Simulation summary

## Co4Mo3W [P-6m2]
MACE-MPA-0 (machine-learned potential) results
remark: without LO-TO splitting
top optical phonon: 209 cm-1

## wurtzite indium antimonide, ε_biax = +1% in the (0001) plane
AM05 results
remark: without LO-TO splitting
top optical phonon: 174 cm-1
lab value: unstrained InSb (zinc blende, F-43m): highest zone-centre phonon = 180 cm⁻¹ (Raman spectroscopy)

## PtZrSi [Pnma], under +1.8% shear between [001] and [010]
MACE-MPA-0 (machine-learned potential) results
remark: without LO-TO splitting
top optical phonon: 339 cm-1

## Al4TeSe2S [P3m1], under +0.75% shear between [1-100] and [0001]
PET-OMAD-S+D3(BJ) (machine-learned potential) results
remark: without LO-TO splitting
top optical phonon: 457 cm-1

## Au3Y [Pm-3m]
PET-OMat-S (machine-learned potential) results
remark: without LO-TO splitting
top optical phonon: 145 cm-1

## otavite (cadmium carbonate) [R-3c]
PBEsol results
remark: without LO-TO splitting
top optical phonon: 1389 cm-1
lab value: highest zone-centre phonon = 1393 cm⁻¹ (powder, Raman at ambient conditions)

## Bi2Ca2Sr2O [Imm2]
r2SCAN results
remark: without LO-TO splitting
top optical phonon: 331 cm-1

## CaSrSn2O6 [P4/mmm]
SevenNet-0 (machine-learned potential) results
remark: without LO-TO splitting
top optical phonon: 747 cm-1

## NiSi2 [Fm-3m], +1.5% biaxial strain in the (001) plane, other dimensions held
LDA results
remark: without LO-TO splitting
top optical phonon: 327 cm-1

## rock salt zirconium nitride
LDA results
remark: without LO-TO splitting
top optical phonon: 514 cm-1

## NbTaN2 [Pmma]
PBEsol results
remark: without LO-TO splitting
top optical phonon: 669 cm-1

## GaInN2 [R3m]
MACE-MPA-0 (machine-learned potential) results
remark: without LO-TO splitting
top optical phonon: 636 cm-1

## L12 CuAu3
PET-OMat-S (machine-learned potential) results
remark: without LO-TO splitting
top optical phonon: 152 cm-1

## 1T-SnSe2 [P-3m1]
SevenNet-l3i5+D3(BJ) (machine-learned potential) results
remark: without LO-TO splitting
top optical phonon: 217 cm-1

## InCsO2 [P63/mmc], P = 4 GPa
PBEsol results
remark: without LO-TO splitting
top optical phonon: 485 cm-1

## AlIn2N2As [P3m1]
PBE results
remark: without LO-TO splitting
top optical phonon: 575 cm-1

## SnSi2Ge3 [C222]
GFN1-xTB (tight binding) results
remark: without LO-TO splitting
top optical phonon: 344 cm-1

## cubic SrF2 [Fm-3m], -0.5% biaxial strain in the (110) plane
r2SCAN results
remark: without LO-TO splitting
top optical phonon: 295 cm-1
lab value: unstrained SrF2 (fluorite, Fm-3m): highest zone-centre phonon = 383 cm⁻¹ (300 K)

## 4H-silicon carbide, ε_biax = -1% in the (0001) plane
PBEsol results
remark: without LO-TO splitting
top optical phonon: 916 cm-1
lab value: unstrained SiC (3-layer polytype, F-43m): highest zone-centre phonon = 795 cm⁻¹ (Raman)

## SnPbBa2O6 [Fm-3m]
r2SCAN results
remark: without LO-TO splitting
top optical phonon: 721 cm-1

## AlZnSc2 [P4/mmm]
SevenNet-l3i5 (machine-learned potential) results
remark: without LO-TO splitting
top optical phonon: 259 cm-1

## SnSi9 [I-4]
GFN1-xTB (tight binding) results
remark: without LO-TO splitting
top optical phonon: 459 cm-1

## wurtzite gallium arsenide [P63mc]
r2SCAN results
remark: without LO-TO splitting
top optical phonon: 265 cm-1
lab value: GaAs (P63mc): highest zone-centre phonon = 267 cm⁻¹ (nanostructure, Raman scattering at room temperature)

## CoNiIn2 [P4/mmm], -0.8% biaxial strain in the (001) plane
PBEsol results
remark: without LO-TO splitting
top optical phonon: 198 cm-1